{"formula": "tetragonal BaMoS4", "sg": "I4_1/a", "xc": "PET-MAD-S 1.6+D3(BJ) (machine-learned potential)", "cell volume per atom [A^3/atom]": 27.7}
{"formula": "Sb", "sg": "Pm-3m", "case": "started as Pm-3m", "observed": "volume 31.55 Å³/atom (diffraction)", "xc": "PBEsol+D3(BJ)", "cell volume per atom [A^3/atom]": 27.3}
{"formula": "Hf3WSi2", "sg": "C2", "xc": "AM05", "cell volume per atom [A^3/atom]": 17.0}
{"formula": "3C-SiC", "observed": "volume 10.35 Å³/atom (diffraction)", "xc": "DFT-PBE", "cell volume per atom [A^3/atom]": 10.5}
{"formula": "trigonal Te2SeO9", "sg": "P-3m1", "case": "at 8 GPa", "xc": "DFT-PBE", "cell volume per atom [A^3/atom]": 12.8}
{"formula": "tetragonal Zn2SSe", "sg": "P-4m2", "xc": "DFT-PBE", "cell volume per atom [A^3/atom]": 22.0}
{"formula": "Ga2AlP3", "sg": "Cc", "xc": "DFT-PBEsol", "cell volume per atom [A^3/atom]": 20.2}
{"formula": "monoclinic InGaSb2N4", "sg": "Pm", "xc": "MACE-MPA-0 (machine-learned potential)", "cell volume per atom [A^3/atom]": 17.6}
{"formula": "tetragonal HfZrO4", "sg": "P4/mmm", "xc": "DFT (LDA)", "cell volume per atom [A^3/atom]": 10.5}
{"formula": "orthorhombic TbIrSi2", "sg": "Immm", "case": "-3% uniaxial strain along [100]", "xc": "DFT-PBE", "cell volume per atom [A^3/atom]": 17.7}
{"formula": "wurtzite InP", "sg": "P63mc", "observed": "InP (F-43m): volume 25.03 Å³/atom (diffraction)", "xc": "SevenNet-0 (machine-learned potential)", "cell volume per atom [A^3/atom]": 26.4}
{"formula": "rhombohedral TaWMoN3", "sg": "R3", "case": "+0.75% biaxial strain in the (0001) plane", "xc": "DFT-r2SCAN", "cell volume per atom [A^3/atom]": 10.4}